We ran DFT-PBE on B20 RuSi (-2.25% equibiaxial strain in (001), other strain components zero) and found that its E<sub>strained</sub> − E<sub>unstrained</sub> is 21.88 meV atom⁻¹ and its mean in-plane stress (negative in compression) is -11.97 GPa.
We ran DFT (LDA) on Cd4SSeTe2 [P3m1] and found that its atomic volume is 29.6 Å^3/atom.
When Cs<sub>3</sub>RbCl<sub>4</sub> [Cmmm] is calculated with DFT-PBE, the lattice constant a is 8.319 angstrom, the cell parameter along the b axis is 16.63 angstrom, the lattice constant c is 4.156 angstrom, the mass density is 3.615 g/cm3, the mean nearest-neighbour distance is 3.565 angstrom and the distance from rubidium to the closest atom in its first coordination shell is 3.546 angstrom.
We ran PET-MAD-S 1.6 (machine-learned potential) on Mg<sub>2</sub>Pb<sub>3</sub>S<sub>4</sub>Se [Imm2] and found that its atomic volume is 24.0 Å^3/atom.
We ran DFT-PBE on GeSiO<sub>4</sub> [Cmmm] ([001]–[010] shear strain: +4.5%) and found that its min. optical phonon freq. at Γ (imag. as negative) is 183.6 1/cm, its average electronic part of the relative permittivity is 3.949 and its polarization-averaged long-wavelength refractive index is 1.987.
When CsCl-type CsBr [Pm-3m] (+2.4% isotropic strain within the (110) plane) is calculated with DFT-PBEsol, the atomic volume is 39.5 Å^3/atom.
When Fe<sub>2</sub>CoPd [P4/mmm] (-3.6% isotropic strain within the (001) plane) is calculated with SCAN, the net magnetic moment μ is 2.00 Bohr magnetons per atom.
When Ti<sub>2</sub>S<sub>3</sub>Se [P3m1] is calculated with PBE+D3(BJ), the single-crystal elastic constant C33 is 57.76 GPa and the single-crystal elastic constant C44 is 21.26 GPa.
We ran DFT-PBE on MoP [P-6m2] and found that its atomic volume is 14.5 Å^3/atom. Experiment gives it a volume of 14.35 Å³/atom (diffraction).
We ran PBE+D3(BJ) on Hf3Sn2Se6Te4 [P3m1] and found that its formation enthalpy is -0.79 eV atom⁻¹.
We ran DFT-PBEsol on CsRbSn<sub>2</sub>Cl<sub>6</sub> [P4/mmm] (at 3 GPa) and found that its volumetric strain is -9.029 %.
When GeSiC<sub>2</sub> [P-4m2] (-0.75% isotropic strain within the (001) plane) is calculated with DFT-PBE, the out-of-plane strain ε<sub>⊥</sub> for the (001) orientation is 0.484 %.
We ran PW91 on SnSiO<sub>4</sub> [I4<sub>1</sub>/amd] and found that its formation enthalpy is -2.04 eV atom⁻¹.
When InGa3N4 [Cm] (-1.5% biaxial strain in the (100) plane) is calculated with DFT-PBE, the atomic volume is 12.7 Å^3/atom.
We ran r2SCAN+D3(BJ) on B<sub>6</sub>N<sub>5</sub>P [P-6m2] (at 4 GPa) and found that its atomic volume is 9.4 Å^3/atom.
We ran GLLB-SC on matlockite-type SrFCl [P4/nmm] (remark: doubtful) and found that its hole effective mass (harmonic mean over directions) is 1.965 m_e.
We ran LAK on PtSn<sub>4</sub> [Ccce] (remark: doubtful: it includes the strain energy of another functional's geometry) and found that its formation enthalpy is -0.06 eV atom⁻¹.
We ran DFT-PBEsol on Ti<sub>7</sub>C<sub>3</sub>N<sub>4</sub> [I4mm] (at 3 GPa) and found that its lattice constant a is 2.988 angstrom, its lattice constant c is 29.64 angstrom, its mass density is 5.359 g/cm3, its mean nearest-neighbour distance is 2.103 angstrom, its distance from nitrogen to the closest atom in its first coordination shell is 2.086 angstrom and its maximum distance from N to its first-shell neighbors is 2.135 angstrom.
When FePd [R-3m] is calculated with DFT-PBEsol, the electronic DOS in a window of about ±0.2 eV centered on the Fermi energy is 0.842 states/eV per atom, the spin polarisation of the electronic states near the Fermi level is -66.69 % and the max. atomic spin moment m<sub>s</sub> is 2.901 μB. Measurements on FePd (CuAu type, P4/mmm) find an ordered moment of 2.9 μB (for Fe, ordered state).
We ran DFT-PBEsol on Ti3SiO8 [C2/m] (-2% biaxial strain in the (001) plane) and found that its atomic volume is 9.5 Å^3/atom.
We ran rev-vdW-DF2 on GeZnO<sub>2</sub> [P4mm] (at 6 GPa) and found that its lattice constant a is 3.728 angstrom, its lattice constant c is 3.624 angstrom, its mass density is 5.604 g/cm3 and its mean nearest-neighbour distance is 2.003 angstrom.
We ran DFT-r2SCAN on ThSbTe [P4/nmm] and found that its single-crystal elastic constant C33 is 121.8 GPa, its single-crystal elastic constant C44 is 36.92 GPa, its isotropic Poisson ratio (VRH) is 0.289, its isotropic aggregate V<sub>P</sub> is 3.703 km/s, its S-wave velocity of the polycrystalline material is 2.018 km/s and its θ<sub>D</sub> from elastic constants is 215.0 K.
We ran DFT-PBEsol on A15 Nb<sub>3</sub>Al [Pm-3n] (-3% equibiaxial strain in (001), other strain components zero) and found that its mean nearest-neighbour distance is 2.560 angstrom, its distance from niobium to the closest atom in its first coordination shell is 2.435 angstrom and its maximum distance from Nb to its first-shell neighbors is 3.138 angstrom.
We ran DFT (LDA) on InGaAlN<sub>3</sub> [Cm] (under uniaxial strain of +2.4% in the [100] direction) and found that its calculated lowest direct band-gap energy E<sub>dir</sub> is 1.103 eV.
When InAl<sub>3</sub>As<sub>4</sub> [Amm2] (-1.5% isotropic strain within the (010) plane) is calculated with PBE0@PBE, the calculated E<sub>gap</sub> is 2.43 eV.
When cubic AlBiO<sub>3</sub> is calculated with DFT-PBEsol, the calculated lowest direct band-gap energy E<sub>dir</sub> is 1.868 eV.
We ran DFT (LDA) on Cd4S3Se [Amm2] and found that its calculated E<sub>gap</sub> is 0.50 eV.
When bcc Cr is calculated with WC, the electronic DOS in a window of about ±0.2 eV centered on the Fermi energy is 0.683 states/eV per atom and the Fermi-surface average of v<sub>F</sub> is 5.472 10⁵ m/s.
We ran PET-OMat-S (machine-learned potential) on FeCo<sub>2</sub>Ni [P2/m] and found that its formation enthalpy is -0.01 eV atom⁻¹.
When Ag<sub>2</sub>Li<sub>3</sub>F<sub>5</sub> [I4/mmm] (at 3 GPa) is calculated with DFT-PBEsol, the volumetric strain is -3.766 %.
We ran PET-MAD-S 1.6+D3(BJ) (machine-learned potential) on Ba<sub>2</sub>SnPbO<sub>6</sub> [Fm-3m] (+2% isotropic strain within the (001) plane) and found that its E<sub>strained</sub> − E<sub>unstrained</sub> is 10.45 meV atom⁻¹ and its mean in-plane stress (negative in compression) is 5.370 GPa.
When rock salt AgBr [Fm-3m] (at 1.5 GPa) is calculated with DFT-r2SCAN, the calculated E<sub>gap</sub> is 1.25 eV. When AgBr (Fm-3m) at ambient pressure is measured, the band gap is 2.68 eV (4.2 K, analysis of the indirect optical absorption edge).